With HISS, we obtain for a Sb(As)^0 center in tetragonal In4PAs2Sb in P-42m (supercell size: 32 atoms) a calculated widest gap near the Fermi level of 0.604 eV and a calculated gap between filled and empty levels of 0.604 eV.
With GW (G0W0@r2SCAN), we obtain for a neutral Se interstitial in CsKSeF6 in P312 (27-atom cell) (remark: doubtful) a calculated widest gap near the Fermi level of 3.767 eV.
With GGA-PBEsol, we obtain for MgPbSe2 in R3m a calculated widest gap near the Fermi level of 0.513 eV and a calculated gap between filled and empty levels of 0.513 eV.
With HSE, we obtain for monoclinic InCdAgSe3 in Cm a calculated widest gap near the Fermi level of 0.738 eV and a calculated gap between filled and empty levels of 0.738 eV.
Calculations on a Co(Ca) center in cubic CaF2 in Fm-3m (1/8 substitution) with PBEsol0 (remark: doubtful) yield a calculated widest gap near the Fermi level of 6.747 eV. In experiments on undoped CaF2 (Fm-3m), the band gap is 11.8 eV.
With HSE, we obtain for a Cd(Si) center in CdI2-type SiS2 (1/9 substitution) a calculated widest gap near the Fermi level of 1.551 eV and a calculated gap between filled and empty levels of 0.000 eV.
Calculations on Bi3InSe6 in Cmc21 with HSE yield a calculated widest gap near the Fermi level of 1.464 eV and a calculated gap between filled and empty levels of 1.464 eV. In experiments on Bi1.5In0.5Se3 (alloy, R-3m), the band gap is 0.6 eV (film, optical).
Calculations on an Ag(Zn) center (site 1 of 3) in rhombohedral ZnSe in R3m (1/12 substitution) with HSE yield a calculated widest gap near the Fermi level of 2.051 eV and a calculated gap between filled and empty levels of 0.000 eV. Measurements on undoped ZnSe (zincblende, F-43m) find a band gap of 2.7 eV (298 K).
With HSE, we obtain for Ni4ZnO5 in C2/m (remark: not the ground state) a calculated widest gap near the Fermi level of 3.362 eV, a calculated gap between filled and empty levels of 3.362 eV and a largest spin moment on one atom of 1.735 μB.
Calculations on a neutral Ca-on-Ba antisite in BaCaSn2O6 in Pmn21 (40-atom cell) with HISS yield a calculated widest gap near the Fermi level of 4.258 eV and a calculated gap between filled and empty levels of 4.258 eV.
Calculations on Hg substituting for Ag in KAgF6 in R-3m (1 in 4) with r²SCAN (remark: doubtful: two programs disagree under PBEsol) yield a calculated widest gap near the Fermi level of 0.762 eV.
With WC, we obtain for a Cd(Sb) center in α-Cs3Sb2Cl9 in P-3m1 (Cd doping level: 25%) (remark: doubtful) a calculated widest gap near the Fermi level of 2.498 eV. In the lab, undoped Cs3Sb2Cl9 (P-3m1) shows an optical gap of 2.86 eV (295 K, UV-vis absorption).
With r²SCAN, we obtain for a V(As)^0 center (site 2 of 2) in monoclinic AlIn3P3As in Cm (supercell size: 32 atoms) (remark: doubtful: the moment doesn't fit the electron count, so bands are partly filled on this k-mesh) a calculated widest gap near the Fermi level of 0.414 eV and a calculated gap between filled and empty levels of 0.000 eV.
Calculations on a v(V)^0 center in hexagonal VCsI3 in P63/mmc (supercell size: 30 atoms) with SOGGA11-X (remark: not the ground state; doubtful) yield a calculated widest gap near the Fermi level of 4.016 eV and a calculated gap between filled and empty levels of 4.016 eV.
Calculations on Sb substituting for W in WMo2Se2Te4 in P-6m2 (1 in 4) with GGA-PBEsol yield a calculated widest gap near the Fermi level of 0.348 eV and a calculated gap between filled and empty levels of 0.000 eV.
With HSE, we obtain for a P(Al)^0 center (next to 4 P) in triclinic Al3In4P4As3 in P1 (supercell size: 28 atoms) a calculated widest gap near the Fermi level of 0.571 eV and a calculated gap between filled and empty levels of 0.571 eV.